tetragonal FeAl<sub>2</sub>O<sub>4</sub> (iron aluminate) (space group I4<sub>1</sub>/amd, no. 141) by r2SCAN+U → volume 9.7 Å³/atom; vs lab value: FeAl2O4 (Fd-3m): volume = 9.69 Å³/atom (diffraction)
cubic O1 Ti3 Zn2 (space group P4<sub>1</sub>32, no. 213) by DFT-r2SCAN → volume 13.2 Å³/atom
rhombohedral Bi3 In1 S6 (space group R3m, no. 160) by optB86b-vdW → volume 25.1 Å³/atom
Pd7Te3 (space group C2/m) by DFT-r2SCAN → volume 17.9 Å³/atom
Ba3N (space group P63/mcm) by r2SCAN+rVV10 → volume 44.8 Å³/atom
YCu2O4 (space group C2/c) by r2SCAN+U → volume 10.9 Å³/atom
triclinic Mn3 Nd4 Ni1 O12 (space group P-1, no. 2) by r2SCAN+U → volume 11.7 Å³/atom
monoclinic Cl32 Cu1 Li23 Mn4 (space group C2/m, no. 12) by r2SCAN+U → volume 18.2 Å³/atom
Zr3AsTe3 (space group P21/m) by DFT-r2SCAN → volume 26.4 Å³/atom
orthorhombic Ir3 Nd1 Si2 (space group Imma, no. 74) by DFT-r2SCAN → volume 16.4 Å³/atom
CsCl-type strontium telluride (space group Pm-3m, no. 221) by r2SCAN+rVV10 → volume 33.3 Å³/atom
cubic Ca3 Se4 Sn1 (space group Pm-3m, no. 221) by r2SCAN+rVV10 → volume 26.1 Å³/atom
FeCoGa2 (space group P4/mmm) by OFR2 → volume 11.5 Å³/atom
In32BP31 (space group P-43m) by r2SCAN+rVV10 → volume 25.3 Å³/atom
rhombohedral C1 N3 Ti4 (space group R-3m, no. 166) by DFT-r2SCAN → volume 9.6 Å³/atom
orthorhombic Cs1 La3 O5 (space group Pnma, no. 62) by HSEsol → volume 20.8 Å³/atom